Compound	Space group	Case	Functional	Remark	Result	measured
Hg₃Zn₂S₅	No. 119	lattice fixed to that of Cd₃Zn₂S₅	DFT (r2SCAN)	-	absorption edge at α = 10 μm⁻¹ 2.306 eV; spectral reflectance at 589 nm 24.17 %; real refractive index (589 nm) 2.886; extinction coefficient at 589 nm 0.351; real refractive index (193 nm) 2.516; extinction coefficient at 193 nm 1.813	-
In6N3PAs2	P3m1	P3m1 order with 8% unlike pairs	PET-MAD-S 1.6 (machine-learned potential)	-	E_form -0.04 eV/atom	-
KAu₂P	No. 122	(001)-plane biaxial strain: +1.5%, cell clamped out of plane	DFT (r2SCAN)	doubtful	shortest K–neighbor distance in the first coordination shell 3.692 angstrom	-
CdPb₂Sn₃Te₅Se	No. 8	-	hybrid DFT (HSE06)	-	computed VBM–CBM gap 0.31 eV	-
ZrPt₃	No. 139	-	optB88-vdW	-	atomic volume 16.8 Å3/atom	ZrPt3 (Pm-3m): volume = 15.88 Å³/atom (diffraction)
Ba2ScBiSn2O9	Cmmm	-	DFT-PBEsol	-	computed VBM–CBM gap 2.28 eV	-
Rb₂AuCuTe₂	No. 12	-	DFT (LDA)	-	direction-averaged hole mass mh (harmonic mean) 0.550 m0	-
Mg₃Cd₂ZnS₆	No. 115	-	HSEsol	-	computed minimum direct energy gap 3.155 eV; direction-averaged hole mass mh (harmonic mean) 0.570 m0	-
Sc2LiAgTe4	Ima2	-	r2SCAN-L	-	computed VBM–CBM gap 0.58 eV	-
Na2ScCrSe4	P2/m	spins parallel	DFT (r2SCAN)	-	atomic volume 21.8 Å3/atom	-
Ba₂SrInO	No. 123	-	HSEsol	-	computed VBM–CBM gap 0.00 eV	-
MgErCu2	Fm-3m	-	DFT-PBEsol	not the ground state; doubtful	E_form -0.10 eV/atom	-
Ti₂SiN	No. 166	-	PET-MAD-S 1.6 (machine-learned potential)	-	E_form -1.26 eV/atom	-
PdGeSi	No. 129	-	MS-B86bl	-	atomic volume 16.8 Å3/atom	-
Ba3NiNb2O9	P-3m1	-1.5% uniaxial strain along [11-20]	DFT (r2SCAN)	-	mean ε_trans 0.392 %	-
Pb3Sn2MgS6	C2/m	-	DFT (r2SCAN)	without LO-TO splitting	top zone-centre optical mode 311 1/cm	-
Ga₂TeS	No. 160	-1% strain applied along the [11̄00] axis	HSE06+D3	-	computed minimum direct energy gap 1.393 eV; elastic strain energy 0.726 meV/atom; σ (uniaxial, tension positive) -0.803 GPa	-
In₃GaP₄	No. 166	P = 3 GPa	DFT (r2SCAN)	-	unit-cell parameter a 3.779 angstrom; length of lattice vector c 37.09 angstrom; mass density 5.842 g cm⁻³; average nearest-neighbor distance 2.654 angstrom; shortest Ga–neighbor distance in the first coordination shell 2.576 angstrom; d_max from Ga to its first coordination shell 2.576 angstrom	-
Ba₂LaNbO₆	No. 12	under +1.5% shear between [010] and [100]	DFT-PBEsol	doubtful	direction-averaged hole mass mh (harmonic mean) 1.432 m0	-
Fe₃Ni	No. 65	-	DFT-PBEsol	-	E_form 0.02 eV/atom	-
NaLiInSbS₄	No. 10	-	DFT (r2SCAN)	-	E_form -0.92 eV/atom	-
La₄HF₃Cl₈	No. 44	P = 1.5 GPa	MACE-MPA-0+D3(BJ) (machine-learned potential)	-	atomic volume 22.5 Å3/atom	-
Ti₃VC₂N₂	No. 166	-	DFT (r2SCAN)	-	mass density 5.374 g cm⁻³; average nearest-neighbor distance 2.107 angstrom; unit-cell parameter a 2.998 angstrom; length of lattice vector c 29.37 angstrom; mean distance between the vanadium site and the 6 closest atoms 2.097 angstrom	-
B2 YPd	-	-	DFT (r2SCAN)	doubtful: two programs disagree under PBEsol	DOS near EF (about ±0.2 eV) 0.555 states/eV per atom; average vF 7.865 10⁵ m/s; energy per atom referenced to the Cmcm structure 36.46 meV/atom	-